Simulation summary

crystal  symmetry  case  experiment  theory  remark  calculated bandgap [eV]
ZnTa2O6  C2  (001) biaxial strain, ε = +2.4%  unstrained ZnTa2O6 (Pbcn): band gap 4.36 eV  HSE06  -  5.2
IrAl8  I4/mmm  -  -  TASK  -  0.0
SiGe4C3  I-42m  +4.5% biaxial strain in the (100) plane, other dimensions held  -  PBEsol  doubtful: the gap is so narrow that the bands may be crossed or inverted  0.1
Mn2FeAl3  P4/mmm  -  -  r2SCAN  -  0.0
CdHgS2  R3m  +1.5% biaxial strain in (10-10), no Poisson relaxation  -  PBEsol  doubtful: the gap is so narrow that the bands may be crossed or inverted  0.0
SrBi2O4  C2/m  1 GPa  -  r2SCAN+D3(BJ)  -  3.0
In4TeS3  Pm  -  -  B3LYP  -  2.0
Lu3O4I  P4/mmm  keeping the Lu3O4At lattice  -  HSE06  -  2.7
Ga2TeSe  P-6m2  P-6m2-ordered, unlike-pair fraction 0%  GaTe0.5Se0.5 (alloy, monoclinic, C2/m): band gap 1.8 eV (nanostructure, photoluminescence)  evGW@r2SCAN  -  1.5
Ti2Ir6B  Fm-3m  -  -  BEEF-vdW  -  0.0
tetragonal CHN  -  1 GPa  -  r2SCAN+D3(BJ)  -  6.9
Mg2SbAs3  Cmc21  2 GPa  -  mTASK  -  1.4
Sr2SnI6  R-3m  at 3 GPa  -  HSE06+D3  -  2.5
MgMnCu2N  P4/mmm  -  -  TPSS  -  0.0
HfSn2S6  P-31m  -  -  HSEsol  -  1.4
HgTl2PbBr4  C2/m  -  -  GLLB-SC  -  3.4
Ni4Cd3Al  I4/mmm  -  -  WC  -  0.0
C24H18N6  P-1  (010) biaxial strain, ε = +2.4%  -  HSE06+D3  -  0.6
Ti3Co2Au3  P-62m  [11-20]–[0001] shear strain: +3.38%  -  HSE06  -  0.0
Cu2MnF6  C2/m  -  -  r2SCAN  -  0.0
Hf4Fe4Cu2Rh2AlIn3  Fmm2  -  -  HSE06  not the ground state  0.0
NbV3O10  P1  6 GPa  -  HSE06  -  3.0
ZnLuAlSe4  I-4  -  -  HSEsol  -  3.3
Sr2ZrBiO6  P21/c  -  -  optPBE-vdW  -  0.0
TiMoTaC3  P3m1  uniaxial strain ∥ [0001]: -2%  -  HSE06  -  0.0
SnGe4Te5  Cm  -  -  PBE0@PBE  doubtful  1.0
BaCaAg2As2  P-3m1  uniaxial strain ∥ [11-20]: +1.5%  -  HSE06  -  0.5
CaPbTeO6  P312  -  -  HSE06  -  3.5
Au2CuSb4  R-3m  -  -  HSE06  -  0.0
Na6CrFeSi2C2O14  Pm  [010]–[100] shear strain: +2.25%  -  HSE06  not the ground state  3.7
CaZnO2  Pmmn  -  -  revTPSS  -  2.4
Sn5STe4  Imm2  6 GPa  -  LDA  -  0.0